Calculated properties

With GGA-PBEsol, we obtain for AgAuLaMg [R3m, #160] an electronic density of states near the Fermi level (within about 0.2 eV) of 0.676 states/eV per atom, a mean Fermi velocity ⟨vF⟩ of 5.010 10⁵ m/s, a modulus of rigidity (Hill average) of 26.18 GPa, an E_VRH of 69.57 GPa, an elastic constant C11 of 113.8 GPa and an elastic constant C12 of 55.93 GPa.
With r²SCAN, we obtain for ordered Sr0.5Ca0.5PtGeSi2 [Amm2, #38] a calculated density of 6.848 g/cm^3, a mean NN distance of 2.585 Å, an a-axis lattice constant of 6.126 Å, a unit-cell edge length b of 6.125 Å, a lattice parameter c of 10.02 Å and a mean Ca–neighbor distance (17 nearest neighbors) of 3.321 Å.
Calculations on Mo3Ta4 [I4/mmm, #139] with HSE yield a volume per atom of 17 Å3/atom.
With HSE, we obtain for ordered Cd0.75Hg0.25S [R3m, #160] a calculated direct band gap of 1.458 eV.
With PBEsol+DMFT, we obtain for B4NiW3 [Cm, #8] a largest local d moment surviving at long times in the paramagnet of 0.060 μB, an instantaneous d-shell moment (maximum over sites) of 1.046 μB and a quasiparticle mass enhancement 1/Z of 1.082.
Calculations on Br5Cs2Ni [I4mm, #107] with SevenNet-l3i5 (machine-learned potential) yield a volume per atom of 39 Å3/atom.
Calculations on CInTa2 [R3m, #160] with r²SCAN yield a minimum optical phonon frequency ω_min at the Γ point (imaginary modes negative) of 80.73 cm-1.
With PBEsol+D3(BJ), we obtain for BeCd2Te3 [P3m1, #156] (biaxially strained by -2.4% in the (0001) plane) a calculated direct band gap of 0.957 eV.
With PET-OMat-S (machine-learned potential), we obtain for CSc2Zn [P6_3/mmc, #194] an enthalpy of formation of -0.4 eV atom⁻¹.
With HSE, we obtain for wurtzite InP [P63mc] (+0.75% uniaxial strain along [1-100]) a volume per atom of 26 Å3/atom. Measurements on unstrained InP (F-43m) find a volume of 25.27 Å³/atom (diffraction).
Calculations on Br4GeK2 [C2/m, #12] with HSE yield a calculated bandgap energy of 3.2 eV.
With r²SCANh, we obtain for AsPdSc [F-43m, #216] (cell parameters taken from ScPdSb) a calculated bandgap energy of 0.5 eV.
With OFR2, we obtain for InMg3Zn2 [P4/mmm, #123] an electronic density of states near the Fermi level (within about 0.2 eV) of 0.346 states/eV per atom.
With PBEsol+DMFT, we obtain for D019 Ni3Sn a largest local d moment surviving at long times in the paramagnet of 0.088 μB, an instantaneous d-shell moment (maximum over sites) of 0.984 μB and a quasiparticle mass enhancement 1/Z of 1.502.
Calculations on Br6CsGeSb [P312, #149] (cell parameters taken from CsSnSbBr6) with r²SCAN (remark: without LO-TO splitting) yield a maximum zone-center phonon frequency (no LO-TO splitting) of 176 cm-1.
With rVV10, we obtain for Cl3Te [Cm, #8] (4 GPa) a calculated direct band gap of 2.474 eV.